formula; space group; system; measured; theory; remark; result
CeNi4Si; Cmmm; -0.75% biaxial strain in the (001) plane; -; GGA-PBE; doubtful; density of electronic states g(E) within roughly 0.2 eV on either side of the Fermi level 0.989 states/eV per atom
B5 Ga1 N3 Sb3; No. 187; -; -; rev-vdW-DF2; -; enthalpy of formation 1.16 eV/atom
HfCoNiSi2; F222; I-4m2 order; -; GGA-PBE; doubtful; V/N 13.6 A^3/atom
Cl6 K2 Rb1 Sb1; No. 225; -; -; LAK; -; enthalpy of formation -1.70 eV/atom
SrPbZr2O6; Pmm2; at 2.5 GPa; -; HSE06@PBE; -; calculated band-gap energy 4.77 eV
L10 NiPt; P4/mmm; spins ferromagnetic; -; GGA-PBEsol; -; V/N 12.8 A^3/atom
Nb1 S4 W1; -; ultrathin sheet; -; rSCAN; -; WF 6.11 eV
LiNaO; P4/nmm; -1.6% biaxial strain in the (001) plane; -; PBE+D3(BJ); -; V/N 9.7 A^3/atom
Nb1 O5 Ta1; No. 26; biaxial ε_∥ = -2.25%, (001) plane; -; r²SCAN; -; "elastic strain energy 5.914 meV/atom; average in-plane stress (tensile positive) -2.161 GPa"
Li1 Na1 Te4 Y2; No. 8; -; -; GGA-PBEsol; -; electron effective mass m* 0.39 m₀
Mg3 O4 Zn1; No. 65; biaxial ε_∥ = -2%, (001) plane; -; MACE-MPA-0 (machine-learned potential); -; lowest ω_opt(Γ) (< 0 if imaginary) 149.4 cm^-1
GeSb2Te4; I-4m2; -; -; GGA-PBE; -; V/N 32.2 A^3/atom
Co1 Fe3 Ni7 Pd1; No. 25; (001) in-plane biaxial strain of +1.5%, no out-of-plane cell relaxation; -; GGA-PBEsol; -; net spin moment 1.26 μ_B/atom
As1 Bi1 S1 Te2; -; ultrathin sheet; -; HSE06@PBE; -; calculated band-gap energy 1.39 eV
As1 Ga2 In1 N2; No. 44; -; -; PET-MAD-S 1.6 (machine-learned potential); -; V/N 16.0 A^3/atom
O5 Ta1 V1; No. 6; -; -; GGA-PBEsol; doubtful; electron effective mass m* 1.06 m₀
Ir1 Ru1 Si4; No. 123; lattice parameters set to RuCoSi4 values; -; GGA-PBE; -; density of electronic states g(E) within roughly 0.2 eV on either side of the Fermi level 0.557 states/eV per atom
Al1 Co2 Ir1; No. 123; -; -; GGA-PBE; -; V/N 12.3 A^3/atom
rutile (titania); -; uniaxial [001] strain of +2%, laterally clamped; -; Buckingham (force field); -; "elastic strain energy 5.419 meV/atom; σ (uniaxial, tension positive) 8.424 GPa"
In1 Lu1 N2; No. 123; -; -; MACE-MPA-0 (machine-learned potential); -; V/N 13.0 A^3/atom
Ge1 Pd1 W1; No. 189; -; -; r²SCAN; -; calculated band-gap energy 0.00 eV
CdCl2-type NiCl2; R-3m; -; ordered moment = 2.11 μB (for Ni); LDA+U; -; max. atomic spin moment m_s 1.679 Bohr magnetons
K1 La1 S6 Sn2; No. 123; -; -; GGA-PBEsol; -; "theoretical density 4.123 g/cm3; mean nearest-neighbour distance 2.685 Å; length of lattice vector a 4.892 Å; c lattice constant 10.23 Å; K-site bond length averaged over the 4 nearest neighbours 3.459 Å"
In3PAs2; Imm2; -; -; GGA-PBEsol; -; bulk modulus B 59 GPa